DFT results

1. RaMgPH [P3m1]: PBEsol elastic stiffness constant C13 25.96 GPa, elastic stiffness constant C33 44.13 GPa, elastic stiffness constant C44 34.43 GPa, polycrystalline Poisson's ratio ν (Hill average) 0.241, longitudinal wave speed cL in a polycrystal 3.846 km/s, aggregate shear-wave velocity VS 2.248 km/s
2. SrAl2O4 [C2], -0.75% isotropic strain within the (010) plane: PBEsol calculated Eg^dir 4.352 eV; vs lab value: unstrained SrAl2O4 (P21): band gap = 6.5 eV
3. Bi3Tl3Se2STe3 [Cm]: OFR2 electron band mass 0.12 m_0
4. La6LuScO2 [Fm-3m]: MACE-MPA-0 (machine-learned potential) bulk modulus 54 GPa
5. chalcopyrite CuGaSe2, P = 4 GPa: r²SCAN V/N 20.7 Å³/atom; vs lab value: CuGaSe2 (I-42d) at ambient pressure: volume = 21.76 Å³/atom (293 K, diffraction)
6. Ti4Pt4GeSi3 [I-42m]: PBEsol (remark: doubtful) ε∞ (isotropic average) 18.24, average κL at 300 K 24.14 W/(m·K), phonon thermal conductivity perpendicular to the c-axis at 300 K 24.81 W/(m·K), κph ∥ c at 300 K 22.80 W/(m·K), average κL at 300 K (isotopically pure) 24.77 W/(m·K), isotropically averaged refractive index n(λ → ∞) 4.271
7. AgRhPdZn [F-43m]: OFR2 electronic DOS in a window of about ±0.2 eV centered on the Fermi energy 0.921 states/eV per atom, average band velocity magnitude at EF 2.554 10⁵ m/s
8. PbZnSSe [P63mc], P = 1 GPa: HSE06 calculated energy gap 1.14 eV
9. V3Fe [Pm-3n]: PBEsol formation energy -0.21 eV/atom
10. Hf2N2Se [Immm]: r²SCAN (remark: without LO-TO splitting) highest-frequency Γ mode without LO–TO splitting 677 cm^-1
11. Al2Ga3BP6 [Pmm2]: PET-MAD-S 1.6 (machine-learned potential) θD from elastic constants 516.1 K
12. PtPdSe4 [P21/c], +4.5% biaxial strain in (001), no Poisson relaxation: optB88-vdW ΔE vs. the undeformed cell 48.16 meV per atom, average of the two in-plane principal stresses (tension taken as positive) 6.741 GPa
13. Rb4ClBr3 [Pm-3m], +2.4% uniaxial strain along [110]: r²SCAN V/N 40.6 Å³/atom
14. KAgCu2Br4 [I222]: PBEsol aggregate shear-wave velocity VS 1.071 km/s, θD from elastic constants 118.6 K
15. FePt2Cd [P4/mmm]: PBEsol electronic DOS in a window of about ±0.2 eV centered on the Fermi energy 0.585 states/eV per atom, average band velocity magnitude at EF 5.061 10⁵ m/s, spin polarisation near the Fermi level -47.70 %, shear modulus (VRH average) 72.58 GPa, polycrystalline Young's modulus (Hill) 193.4 GPa, elastic stiffness constant C11 306.4 GPa
16. TaTi2Al4 [I4/mmm]: r²SCAN calculated energy gap 0.00 eV
17. fluorite-type PtSn2 [Fm-3m], -2.4% biaxial strain in the (110) plane: HSE06 V/N 22.1 Å³/atom; vs lab value: unstrained PtSn2 (Fm-3m): volume = 22.25 Å³/atom (diffraction)
18. SiO2 [Ibam]: r2SCAN-L V/N 12.7 Å³/atom; vs lab value: SiO2 (P3221): volume = 13.03 Å³/atom (diffraction)
19. NiSiP2 [P-4m2]: PBEsol θD from elastic constants 434.3 K
20. CaZnSbH [R-3m]: DD-r2SCANH calculated energy gap 1.14 eV
21. AgCuIn2SeS3 [P1]: PBEsol aggregate shear-wave velocity VS 1.966 km/s, θD from elastic constants 231.7 K
22. NbTa2Ru3 [Cmmm]: LDA electronic DOS in a window of about ±0.4 eV centered on the Fermi energy 0.969 states/eV per atom
23. Zr2MoRh [P4/mmm]: SevenNet-l3i5 (machine-learned potential) formation energy -0.47 eV/atom
24. Cd5S3SeTe [Imm2]: DD-RSH-CAM calculated energy gap 1.68 eV
25. YMn2Ge2 [I4/mmm]: BEEF-vdW V/N 16.9 Å³/atom
26. PbGeP2 [I-42d], with the lattice vectors of CdGeP2: PBEsol softest optical mode frequency at q = 0 (negative if unstable) -104.0 cm^-1
27. MgPbSnS3 [P3m1]: PET-OMat-S (machine-learned potential) V/N 23.2 Å³/atom
28. K3Sc3Te5Se [Cm]: r²SCAN density 4.255 g/cm3, mean nearest-neighbour distance 3.002 Å, unit-cell parameter a 7.370 Å, cell length b 12.76 Å, lattice constant c 8.410 Å, cell angle beta (conventional cell) 107.0 degrees
29. WRuCoIr [Pmmm]: RPA@PBEsol (remark: doubtful: it includes the strain energy of another functional's geometry) formation energy -0.11 eV/atom
30. RhCuTe4 [P2/m]: PBEsol V/N 23.7 Å³/atom
31. BaMgPF [P4/nmm]: PET-OMAD-S+D3(BJ) (machine-learned potential) average κL at 300 K 5.937 W/(m·K), phonon thermal conductivity perpendicular to the c-axis at 300 K 7.230 W/(m·K), κph ∥ c at 300 K 3.352 W/(m·K), average κL at 300 K (isotopically pure) 6.014 W/(m·K)
32. FePtCu2 [P4mm], on the lattice of FeNiCu2: r²SCAN (remark: without LO-TO splitting) highest-frequency Γ mode without LO–TO splitting 317 cm^-1